trigonal Te (P3121) by vdW-DF2 -> atomic volume 41.4 Å³ per atom; vs measured: volume 33.77 Å³/atom (diffraction)
Li2EuGeS4 (I-42m) by r2SCAN+D3 -> atomic volume 20.1 Å³ per atom
rock-salt YbSe (Fm-3m) by r2SCAN+D4 -> unit-cell edge length a 5.799 angstrom; vs measured: a = 5.934 Å
orthorhombic Ga₂SnGeS₆ (Fdd2) by GGA-PBEsol -> ΔHf -0.51 eV/atom
tetragonal BiCuOSe (P4/nmm) by DFT-LDA -> rigidity modulus μ of the isotropic aggregate 38.0 GPa, E_iso 101 GPa, isotropic Poisson's ratio 0.324, single-crystal elastic constant C11 168 GPa, single-crystal elastic constant C12 74.9 GPa, single-crystal elastic constant C13 71.4 GPa; vs measured: Young's modulus 76.5 GPa (298 K), Poisson's ratio 0.25 (298 K)
monoclinic Cs₂ZnGe₃S₈ (P2₁/c), after r2SCAN+rVV10 structural relaxation by r2SCAN0 (remark: it relaxed far from the starting structure) -> theoretical minimum direct band gap 4.18 eV
lawsonite (CaAl₂Si₂O₇(OH)₂·H₂O) (Cmcm) by r²SCAN -> theoretical VBM–CBM gap 6.09 eV
monoclinic MnB₄ (P2₁/c) by optB86b-vdW -> rigidity modulus μ of the isotropic aggregate 239 GPa, E_iso 555 GPa, isotropic Poisson's ratio 0.163, single-crystal elastic constant C11 524 GPa, single-crystal elastic constant C12 89.3 GPa, single-crystal elastic constant C13 103 GPa
cubic LiH (Fm-3m) by vdW-DF-cx -> longitudinal elastic wave velocity 10.6 km/s, transverse sound velocity 7.24 km/s, T_Debye 1159 K; vs measured: longitudinal speed of sound 10.05 km/s (polycrystal, 298 K, 7Li isotope, ultrasound), transverse speed of sound 6.75 km/s (polycrystal, 298 K, 7Li isotope, ultrasound), Debye temperature 953 K (0 to 300 K, calorimetric, 7LiH, average over temperature range)
triclinic NbI₅ (P-1) by optB86b-vdW -> unit-cell edge length a 6.991 angstrom, b-axis length 7.573 angstrom, unit-cell edge length c 10.291 angstrom, α 108.97 degrees, lattice parameter β 90.89 degrees, interaxial angle gamma 116.34 degrees; vs measured: a = 7.591, b = 10.322, c = 6.977 Å (X-ray diffraction, on the paper's own axes)
Heusler Rh2MnGe (Fm-3m) by AM05 -> spin moment of rhodium 0.00 μ_B, spin moment of manganese 3.41 μ_B
tetragonal PtS (P4₂/mmc) by vdW-DF3-opt2 -> ΔHf -0.44 eV/atom; vs measured: formation enthalpy -83.1 kJ/mol (cooperite (B17), 298 K)
C14 HfMn₂ by BLYP -> atomic volume 14.7 Å³ per atom; vs measured: volume 14.79 Å³/atom (diffraction)
chalcopyrite ZnGeP₂, r²SCAN-relaxed geometry by AFQMC (remark: in a supercell of 8 atoms, carried to the infinite crystal by the RPA) -> atomic volume 19.9 Å³ per atom; vs measured: volume 20.05 Å³/atom (diffraction)
orthorhombic BiMn₂O₅ (Pbam) by r2SCANh -> single-crystal elastic constant C33 298 GPa, single-crystal elastic constant C44 84.8 GPa, single-crystal elastic constant C66 73.3 GPa
cubic BAs (F-43m) by GGA-PBEsol -> unit-cell edge length a 4.767 angstrom; vs measured: a = 4.777 Å (cubic, 298 K)